DFT results

BaSeS (Cc), (010) surface, 9.8 Å film by HSE06@PBE => theoretical band gap 2.18 eV
ordered Mg0.75Zn0.25O (C2/m, #12) by HSE06 => theoretical smallest direct gap 5.242 eV
PtZnAl4 (I422, #97), (100) surface, film thickness 12.3 Å by PET-OMat-S (machine-learned potential) => surface energy 0.92 J/m2
Y3Si2I (P-3m1, #164), (11-20) surface, film thickness 4.1 Å by PET-OMat-S (machine-learned potential) => surface energy 0.90 J/m2
ZrMoN2 (P-6m2, #187), (11-20) surface, film thickness 9.0 Å by PBE => surface energy 1.45 J/m2
LiAlS2 (R3m), Mg substituting for Al, 1 in 7 by PBEsol => substitution energy 0.25 eV
Li3Ga2AlO6 (C2/m), (010) surface, 13.0 Å film by PBE+D3(BJ) => theoretical smallest direct gap 2.784 eV
RuFe2 (Fmmm), (100) surface, 4.3 Å film by PBE => density of states within about 0.2 eV of the Fermi level 1.676 states/eV per atom, spin polarisation near the Fermi level -14.65 %, largest spin moment on one atom 2.880 μB
TiCrN2 (P4/mmm, #123) by PBEsol (remark: without LO-TO splitting) => top optical phonon 549 cm-1
NbSiC2 (P63mc), Sc substituting for Nb, 1 in 8 by PBEsol => density of states within about 0.4 eV of the Fermi level 0.342 states/eV per atom
HfO2 (Pbca, #61), (001) surface, film thickness 10.2 Å by PBE => mean distance to the nearest neighbour 2.044 Å, distance between the film's outermost nuclei 9.360 Å, shortest distance between two atoms 1.964 Å
FeGa3 (P4_2/mnm, #136), (001) surface, film thickness 6.6 Å by PBEsol (remark: doubtful) => work function 4.37 eV
PbSnSSe (R3m) by PBEsol => lowest optical phonon at the zone centre (negative if imaginary) 42.34 cm⁻¹
WGeSi, (010) surface slab, film thickness ca. 8 Å, Miller indices {001} referred to the underlying tetragonal lattice by PBEsol => density of states within about 0.2 eV of the Fermi level 0.631 states/eV per atom
YTaO4 (I-4m2) by PBEsol (remark: doubtful: it includes the strain energy of another functional's geometry) => energy of formation -3.24 eV/atom; vs expt.: YTaO4 (M' monoclinic, P2/c): formation enthalpy -2067 kJ/mol (powder, 298 K, oxide melt solution calorimetry with literature oxide enthalpies)
ordered Mg0.5Zn0.5O (R-3m, #166), (10-10) surface, film thickness 5.2 Å by rSCAN (remark: doubtful: it includes the strain energy of another functional's geometry) => surface energy 1.91 J/m2